Simulation summary

TaZnTl2 (#123) was studied in BEEF-vdW, where its average volume per atom equals 21.3 Å3/atom. Within MACE-MPA-0+D3(BJ) (machine-learned potential), C3H6N10O3 (#1) (at 8 GPa) is found to have an average volume per atom of 8.3 Å3/atom. In experiments on C3H6N10O3 (P1) at ambient pressure, the volume is 9.53 Å³/atom (296 K, diffraction). InSiO3 (#162) (-1% uniaxial strain along [1-100]) was studied in DFT-PBEsol, where its average volume per atom equals 13.5 Å3/atom. CrNi3Te4 (#160) (spins parallel) was studied in DFT-PBEsol, where its average volume per atom equals 21.8 Å3/atom. Cs2SrZn2S4 (#12) was studied in vdW-DF2, where its average volume per atom equals 30.3 Å3/atom. CsKCu2C4 (#123) (+1.5% biaxial strain in the (001) plane) was studied in PET-OMat-S (machine-learned potential), where its average volume per atom equals 27.2 Å3/atom. Within PET-MAD-S 1.6 (machine-learned potential), AuAg (P4/nmm) is found to have an average volume per atom of 17.8 Å3/atom. Within rVV10, xenon (Xe) (#229) is found to have an average volume per atom of 55.7 Å3/atom.